Calculated properties

At the r²SCAN level, BaTiRuO6 (P-31m) (under 3 GPa) shows a lattice constant a of 5.250 Å, a lattice constant c of 10.65 Å, a density of 4.996 g/cm³, a mean distance to the nearest neighbour of 1.994 Å, a shortest distance from Ru to its first shell of neighbours of 1.913 Å and a longest distance from Ru to its first shell of neighbours of 1.913 Å.

At the LDA level, C14 TiCr2 shows a computed band gap of 0.0 eV.

At the HSE06 level, Hg3Zn3S4Se2 (P3m1) (+1.5% [11-20] uniaxial strain) shows a volume of 24 Å³ per atom.

At the r²SCAN level, Ba2CuO2F2 (I4/mmm) (at 4 GPa) shows a volume of 15 Å³ per atom.

At the HSE06+D3 level, C10H8N6 (P2_1/c) shows a volume of 10 Å³ per atom. Measurements on it find a volume of 10.30 Å³/atom (288 K, diffraction).

At the BEEF-vdW level, Ag7Si2 (P-3m1) shows a formation energy of 0.2 eV per atom.

According to rSCAN, ZnSe (Fm-3m) (remark: doubtful: it includes the strain energy of another functional's geometry) has a formation energy of -0.5 eV per atom. When ZnSe (F-43m) is measured, the formation enthalpy is -163 kJ/mol, or -0.846 eV/atom.

According to PBEsol, Sr2ScO3F (P4/nmm) has a formation energy of -3.4 eV per atom.

At the r²SCAN level, Zr3Pd2NiAl3 (P-62m) (-0.5% uniaxial strain along [11-20]) shows a mean transverse strain of 0.183 %.

According to LDA (VWN), Mg2LaAs2 (P-3m1) has a density of states within about 0.2 eV of the Fermi level of 0.399 states/eV per atom.

At the r²SCAN level, Ir3PtCu2Al10 (Amm2) shows a density of 8.664 g/cm³, a mean distance to the nearest neighbour of 2.557 Å, a lattice constant a of 5.794 Å, a lattice constant b of 7.035 Å, a lattice constant c of 10.99 Å and a mean distance from the Ir site to its 12 nearest neighbours of 2.708 Å.

According to r²SCAN, Zr6In2N (P4/mmm) has a volume of 20 Å³ per atom.

According to r²SCAN, silica (Pnma) has a density of 3.953 g/cm³, a mean distance to the nearest neighbour of 1.764 Å, a lattice constant a of 8.668 Å, a lattice constant b of 2.674 Å, a lattice constant c of 4.356 Å and a mean distance from the Si site to its 7 nearest neighbours of 1.910 Å. Measurements on SiO2 (amorphous, fused quartz fiber) find a density of 2.2 g/cm³.

At the rSCAN level, Li2GaAlO4 (Pmn2_1) (remark: doubtful) shows a hole mass (harmonic mean over directions) of 2.539 m_e.

According to rSCAN, BaCa2Zn2Ga2 (R-3m) has a density of states within about 0.2 eV of the Fermi level of 0.407 states/eV per atom.

At the HSE06 level, PdCuPTe2 (Cmc2_1) (remark: doubtful: it includes the strain energy of another functional's geometry) shows a formation energy of -0.2 eV per atom.